Heusler NbCo2Al (space group Fm-3m) / DFT-r2SCAN / unit cell dimension a 5.930 Å [lab value: a = 5.935 Å]
ScNiSi3 (space group Cmmm), (1 0 0) surface, 3.8 Å thick film / r2SCAN+rVV10 / DOS near EF (about ±0.2 eV) 0.565 states/eV per atom
PdCu2Sn4 (space group R-3m), (10-11) surface, 3.7 Å thick film / DFT-PBEsol / work function Φ 4.52 eV
ScCuSe2, (110) thin film, about 11 Å thick, orientation given in the ordered crystal's axes, with tellurium in place of the outermost selenium / DFT-HSE06 / CBM depth below vacuum 4.08 eV